Calculated properties

Crystal; Symmetry; Case; Method; Remark; V/N [Å³/atom]; lab value
face-centered cubic Ar; -; -0.8% biaxial strain in the (111) plane; rVV10; -; 33.7; -
Ca2OsBiO6; R-3; -; r2SCAN; -; 13.8; -
CaAg2; Imma; -1% biaxial strain in the (001) plane; CHGNet 0.3.0 (machine-learned potential); -; 23.5; unstrained CaAg2 (Imma): volume = 23.05 Å³/atom (diffraction)
ordered Hf0.5Ti0.5Cr2; Pmma; -1.5% uniaxial strain along [100]; HSE06; -; 13.7; -
PbZrO3; R-3; -; r2SCAN; doubtful: two programs disagree under PBEsol; 17.2; PbZrO3 (Pbam): volume = 14.25 Å³/atom (300 K, diffraction)
InAlS2; I-42d; -; HSE06; -; 25.0; -
AgCo4NiGa2; R-3m; -; r2SCAN; -; 12.2; -
Zr4ZnCdS; P-1; -; PBEsol; -; 19.9; -
Zr3O; P6_322; +3% biaxial strain in the (11-20) plane; PBEsol; -; 17.9; unstrained Zr3O (R-3c): volume = 17.83 Å³/atom (diffraction)
Sc2Cu6Ge; C2/m; -; MACE-MPA-0 (machine-learned potential); -; 14.8; -
Ti3Mo2Al; P4/mmm; at 8 GPa; r²SCAN+SOC; -; 15.2; -
Pt2Ni9Ge; I4/mmm; I4/mmm order with 67% unlike pairs; r2SCAN; -; 11.7; -
Au2SnSb; P4/mmm; -0.8% uniaxial strain along [110]; PET-MAD-S 1.6 (machine-learned potential); -; 23.2; -
C4N5S3; P-1; at 4.5 GPa; rVV10; -; 11.8; C4N5S3 (P21/c) at ambient pressure: volume = 13.66 Å³/atom (293 K, diffraction)
TiRu4In; F-43m; -; PBEsol; -; 15.4; -
Zr4GeSSe9; Cm; -; r²SCAN+D3(BJ); -; 24.9; -